Computed values

MgHfSiO5 (C2/c, monoclinic)
functional: HSE06+BSE
refractive index at 589 nm with excitons: 1.860

AuCd-type NbPt
functional: MS-B86bl
density of states within about 0.2 eV of the Fermi level: 0.832 states/eV per atom
mean Fermi velocity: 4.090 10⁵ m/s

In3Al2P4Bi (R3m)
functional: WC
formation energy: -0.17 eV per atom

B3As2Sb (P3m1, trigonal)
functional: DFT (r2SCAN)
remark: without LO-TO splitting
highest zone-center phonon: 697 cm⁻¹

IrGe (Pnma, orthorhombic), in the unit cell of IrSi
functional: DFT-PBEsol
density of states within about 0.2 eV of the Fermi level: 0.441 states/eV per atom

Sc2S3 (C2/m, monoclinic), under uniaxial strain of -2.25% in the [010] direction, other dimensions fixed
functional: DFT-PBEsol
remark: without LO-TO splitting
highest zone-center phonon: 380 cm⁻¹

SmIr2Sn2 (I4/mmm, tetragonal)
functional: TM
density of states within about 0.2 eV of the Fermi level: 1.553 states/eV per atom
spin polarisation near the Fermi level: 75.42 %
largest spin moment on one atom: 5.368 μB

HgGaCl (P3m1)
functional: vdW-DF-cx
electron effective mass: 0.30 electron masses

Au2Ge2BiSb (Pm, monoclinic)
functional: r2SCAN+SOC
volume: 22.9 Å³ per atom

Mo2CuRuNi2Ga2 (C222)
functional: DFT (r2SCAN)
lowest optical phonon at the zone centre (negative if imaginary): 64.67 cm⁻¹

VSn (P213)
functional: DFT (r2SCAN)
density: 7.971 g/cm³
mean distance to the nearest neighbour: 2.649 Å
lattice constant a: 5.209 Å
shortest distance from Sn to another atom: 2.649 Å

AcSCl (F-43m, cubic), biaxially strained by +0.5% in the (111) plane
functional: DFT-PBEsol
energy relative to the unstrained cell: 0.300 meV/atom
mean in-plane stress, positive in tension: 0.374 GPa

AgNiSn (P4/nmm)
functional: hybrid DFT (HSE06)
calculated band gap: 0.00 eV

PbAs2Te4 (R-3m, rhombohedral)
functional: rVV10
remark: without LO-TO splitting
highest zone-center phonon: 173 cm⁻¹

YRuAl (P-6m2, hexagonal)
functional: DFT (LDA)
volume: 18.7 Å³ per atom

LaAuZnAs2 (P3m1, trigonal)
functional: DFT-PBEsol
density of states within about 0.2 eV of the Fermi level: 0.061 states/eV per atom

LuN (F-43m)
functional: DFT (r2SCAN)
calculated smallest direct gap: 2.671 eV
experiment: LuN (Fm-3m): smallest direct gap 1.6 eV (optical interband edge)

Tl2Se3 (C2/c)
functional: GAM
calculated band gap: 0.00 eV

CrIrTe (Cmcm, orthorhombic), applied [010]–[001] shear of +1.2%
functional: DFT-PBEsol
density of states within about 0.2 eV of the Fermi level: 0.403 states/eV per atom

ordered Al0.5Ga0.5VO4 (C2/m, monoclinic)
functional: hybrid DFT (HSE06)
volume: 11.1 Å³ per atom

rhombohedral BaBiO3 (R-3), +3.38% shear strain between [1-100] and [0001]
functional: PET-OMAD-S (machine-learned potential)
remark: doubtful: the cells may differ in a second way, such as a distortion that only some of them made, so their differences needn't come from the stated change; without LO-TO splitting
highest zone-center phonon: 490 cm⁻¹
experiment: unstrained BaBiO3 (breathing-distorted perovskite, C2/m): highest zone-centre phonon 565 cm⁻¹ (Raman scattering)

Ni4CuAgAl6 (C2/m, monoclinic)
functional: hybrid DFT (HSE06)
volume: 12.7 Å³ per atom

ordered HgMnS1.5Te0.5 (Pm, monoclinic), in the unit cell of Pb2Mn2S3Te
functional: HSEsol
magnetic moment: 0.00 μB per atom

Sb2O5 (Fdd2, orthorhombic)
functional: DFT-PBEsol
lowest optical phonon at the zone centre (negative if imaginary): 87.68 cm⁻¹
mean electronic relative permittivity: 4.554
long-wavelength refractive index (mean over directions): 2.134
experiment: Sb2O5 (phase not stated): refractive index 2 (mean index)